{"compound": "monoclinic In2Ag2SeS3", "space_group": "C2", "method": "GGA-PBEsol", "volume per atom [Å³ per atom]": 24.6}
{"compound": "monoclinic Ta2Cr2Mn2O9", "space_group": "C2/c", "method": "PBE+U", "volume per atom [Å³ per atom]": 12.3}
{"compound": "tetragonal AlBiLa2O6", "space_group": "P4/mmm", "method": "r²SCAN", "volume per atom [Å³ per atom]": 14.1}
{"compound": "Heusler GaNi2Ti", "method": "rev-vdW-DF2", "volume per atom [Å³ per atom]": 12.5, "experiment": "volume 12.71 Å³/atom (diffraction)"}
{"compound": "trigonal ZnMg2O3", "space_group": "P-3m1", "system": "+0.8% uniaxial strain parallel to [1-100]", "method": "GGA-PBE", "volume per atom [Å³ per atom]": 9.8}
{"compound": "cubic ZnOsYLu", "space_group": "F-43m", "method": "PET-MAD-S 1.6 (machine-learned potential)", "volume per atom [Å³ per atom]": 19.9}
{"compound": "orthorhombic CrDySe3", "space_group": "Pnma", "method": "GGA-PBE", "volume per atom [Å³ per atom]": 21.4}
{"compound": "orthorhombic HAlO2", "space_group": "Pmn2_1", "system": "at 5 GPa", "method": "GGA-PBE", "volume per atom [Å³ per atom]": 7.0, "experiment": "HAlO2 (Pmn21) at ambient pressure: volume 7.05 Å³/atom (diffraction)"}
{"compound": "monoclinic MoVTaSi6", "space_group": "P2", "system": "at 6 GPa", "method": "GGA-PBE", "volume per atom [Å³ per atom]": 13.3}
{"compound": "orthorhombic Ni4Pd4CoFe3", "space_group": "Pmm2", "system": "(001) biaxial strain, ε = -1.6%", "method": "MACE-MPA-0 (machine-learned potential)", "volume per atom [Å³ per atom]": 12.7}
{"compound": "TiN", "method": "SevenNet-0 (machine-learned potential)", "volume per atom [Å³ per atom]": 9.6, "experiment": "volume 9.51 Å³/atom (diffraction)"}
{"compound": "rhombohedral Fe3CrO6", "space_group": "R3", "system": "(0001) biaxial strain, ε = +2%", "method": "PET-OMat-S (machine-learned potential)", "volume per atom [Å³ per atom]": 10.8}
{"compound": "rhombohedral Al4NPSb2", "space_group": "R3m", "system": "at 1 GPa", "method": "GGA-PBE", "volume per atom [Å³ per atom]": 22.2}
{"compound": "cubic NbLaBa2O6", "space_group": "Fm-3m", "method": "GGA-PBEsol", "volume per atom [Å³ per atom]": 16.1, "experiment": "NbLaBa2O6 (C2/m): volume 16.10 Å³/atom (diffraction)"}
{"compound": "hexagonal Ga2InP3", "space_group": "P6_3mc", "method": "GGA-PBEsol", "volume per atom [Å³ per atom]": 22.1}
{"compound": "Pb2Se2VO8Cl", "space_group": "P21", "system": "at 6 GPa", "method": "r²SCAN", "volume per atom [Å³ per atom]": 14.4, "experiment": "Pb2Se2VO8Cl (P21) at ambient pressure: volume 15.75 Å³/atom (293 K, diffraction)"}